SevenNet-l3i5 (machine-learned potential) gives GeSnO4 in Cmmm (remark: without LO-TO splitting) a maximum zone-center phonon frequency (no LO-TO splitting) of 751 cm^-1.

DFT-r2SCAN predicts that Cu2Pt in P-3m1, #164 has a DOS within ~0.2 eV of E_F of 0.326 states/eV per atom and an average band velocity magnitude at E_F of 8.923 10⁵ m/s.

HSE03 predicts that CdI2-type MgI2 has a calculated electronic band gap of 4.2 eV.

Measurements on unstrained ScPb2NbO6 (alloy, Pm-3m) find a band gap of 3.2 eV (optical absorption edge). B3LYP predicts that ScPb2NbO6 in Pmm2 (-3% biaxial strain in the (010) plane) has a calculated minimum direct band gap of 3.970 eV.

DFT-PBE predicts that a sheet of GeS (on the lattice of GeSe) has an electron affinity (EA) of 3.5 eV.

DFT-PBE predicts that Sn2GeSi5 in Cmm2, #35 (remark: doubtful: the gap is so narrow that the bands may be crossed or inverted) has a calculated minimum direct band gap of 0.239 eV.

DFT (LDA) predicts that SnZnO3 in C2/m, #12 (shear strain of +2.25% between the [100] and [010] directions) (remark: doubtful) has a reciprocal of the direction-averaged inverse hole effective mass of 2.852 m₀.

DFT-r2SCAN predicts that Zr3HfSi4S4 in I4mm, #107 has an enthalpy of formation of -1.3 eV/atom.

DFT-PBE gives an isolated sheet of GaSbSeTe2 (remark: doubtful) an electron affinity (EA) of 5.2 eV.

Experiment gives unstrained TaKO3 (Pm-3m) a band gap of 3.4 eV. GLLB-SC predicts that TaKO3 in Pm-3m, #221 (ε = +3% along [110], all other strain components zero) has a calculated electronic band gap of 4.3 eV.

Experimentally, unstrained TiBaO3 (Pm-3m) has a band gap of 3.41 eV (thermal gap from high-temperature equilibrium conductivity (above 600 C), conductivity minimum vs PO2). GW (G0W0 from PBEsol) gives cubic perovskite TiBaO3 (+2.4% biaxial (111) strain at constant perpendicular cell length) a calculated electronic band gap of 2.8 eV.

WC predicts that rammelsbergite (NiAs2) has a DOS within ~0.2 eV of E_F of 0.398 states/eV per atom.

bond-order (force field) gives CdZnTe2 in P3m1 (-0.5% biaxial strain in the (0001) plane) a lowest optical phonon frequency at Γ (imaginary shown as negative) of 62.01 cm^-1.

DFT-PBE gives Co2NiSi6 in Immm (at 15 GPa) a mean atomic volume of 12 Å3/atom.

PBE+U gives Mn3K2CsF9 in P63/mmc, #194 an enthalpy of formation of -3.0 eV/atom.

DFT-PBEsol predicts that SnPbBi2O6 in R-3, #148 has an enthalpy of formation of -1.3 eV/atom.